Simulation summary

crystal	symmetry	case	experimental value	functional	result
LaLuO3	R-3c, No. 167	at 8 GPa	-	PBEsol	harmonic mean of the directional hole effective masses 0.928 mₑ
LaNbO4	Pmc21, No. 26	on the lattice of YNbO4	LaNbO4 (C2/c): optical gap 4.35 eV (from a fit that allows for excitons, at an unstated temperature, by diffuse reflectance, on a powder)	PBE	calculated bandgap energy 2.50 eV
rhombohedral LaGaO3	-	-	volume 11.91 Å³/atom (diffraction)	PBEsol	mean atomic volume 11.7 A^3/atom
baddeleyite-type TiO2	-	-	volume 8.68 Å³/atom (diffraction)	PET-OMat-S (machine-learned potential)	mean atomic volume 10.0 A^3/atom